Calculated properties

Q: What does DFT (r2SCAN) give for TlVWO6 in Ima2?
A: The magnetization M is 0.0 μB/atom.

Task: estimate the DFT (r2SCAN) result for ordered Cs0.5Na0.5FeO2 in Pma2.
Answer: highest magnetic moment on any atom 3.49 Bohr magnetons, net magnetization 0.00 T and lowest energy among non-FM spin configurations, referenced to FM -462 meV per magnetic atom

Task: estimate the DFT (r2SCAN) result for LaAu5O8 in I-4.
Answer: shear modulus 30 GPa and tensile modulus 83 GPa

Task: estimate the r²SCAN+U result for Mn2VWO6 in P1 (remark: the magnetic order is undecided).
Answer: magnetization M 0.0 μB/atom

Task: estimate the r²SCAN+rVV10 result for Cs2IrCl6 in I4/mmm.
Answer: current spin polarization along the optimal direction 0.0 %, max. AM spin splitting 0.00 eV and average AM spin splitting 0.000 eV

Task: estimate the DFT (r2SCAN) result for LuZr2CuGa2 in Cmcm (no spin).
Answer: ΔE_f -0.5 eV per atom

Q: What does hybrid DFT (HSE06) give for BaHfN2 in P4/nmm?
A: The magnetization M is 0.0 μB/atom.

Task: estimate the DFT-PBE result for K2MnS2 in Ibam.
Answer: highest magnetic moment on any atom 3.76 Bohr magnetons, net magnetization 0.00 T and lowest energy among non-FM spin configurations, referenced to FM -319 meV per magnetic atom
Experimentally, it has an ordered moment of 2.279 μB (orthorhombic K2MnS2 type, single crystal, for Mn, 4 K, single-crystal neutron diffraction).

Q: What does DFT-PBE give for MnNiP in Pnma?
A: The density is 7.04 g/cm^3, the formation energy ΔE_cp relative to the most competing phases is -29 meV/atom, the cohesive energy (E_coh) is 4.60 eV per atom and the density of states at the Fermi level is 0.41 per eV per atom.

Task: estimate the DFT (r2SCAN) result for stannite Cu2MnSnS4.
Answer: ΔE_f -0.6 eV per atom

Q: What does r²SCAN+U give for Cr2SbO6 in C2/m?
A: The ΔE_f is -2.0 eV per atom.

Task: estimate the DFT (r2SCAN) result for Li2Ag2SiTe4 in Ccce.
Answer: ΔE_f -0.5 eV per atom

Q: What does DFT (r2SCAN) give for Cs2KPdF6 in I4/mmm?
A: The highest magnetic moment on any atom is 0.61 Bohr magnetons, the net magnetization is 0.00 T and the lowest energy among non-FM spin configurations, referenced to FM is -1 meV per magnetic atom.

Q: What does DFT-PBE give for KBePO4 in P63?
A: The magnetization M is 0.0 μB/atom.

Q: What does r²SCAN, harmonic give for KZnAs in P-6m2 (element: K)?
A: The 1D u_rms(K) at 298 K (r2SCAN) is 0.140 angstrom.

Q: What does DFT (r2SCAN) give for Be2CdAs2 in P-3m1?
A: The theoretical energy gap is 0.0 eV.

Task: estimate the DFT (r2SCAN) result for Cs2UO2Br4 in P21/c.
Answer: shear modulus 4 GPa and tensile modulus 12 GPa

Q: What does r²SCAN, of the electrons alone give for SBr2 in Cc?
A: The n is 2.199 and the double refraction is 0.395.

Task: estimate the r²SCAN+U, with Eu²⁺ and U = 5 eV result for LiEuSb in Pnma (U: 5, valence: 2).
Answer: r2SCAN+U band gap including 4f electrons 0.14 eV

Q: What does r²SCAN+U give for triphylite (LiFePO4)?
A: The volume is 10 Å^3/atom.
In the lab, LiFePO4 (Pnma) shows a volume of 10.40 Å³/atom (293 K, diffraction).

Task: estimate the DFT (r2SCAN) result for L10 NiPd.
Answer: density 10.63 g/cm^3, formation energy ΔE_cp relative to the most competing phases 50 meV/atom, cohesive energy (E_coh) 4.34 eV per atom and density of states at the Fermi level 1.29 per eV per atom

Q: What does r²SCAN+rVV10 give for KAg2VS4 in Ama2?
A: The volume is 25 Å^3/atom.

Q: What does the RPA on formation and cohesion (on PBE's orbitals) give for NaScSe2 in R-3m?
A: The compound formation energy from RPA total energies is -1.81 eV per atom and the RPA cohesive energy is 4.14 eV per atom.

Task: estimate the r²SCAN+rVV10 result for Gd2CBr2 in R-3m.
Answer: volume 24 Å^3/atom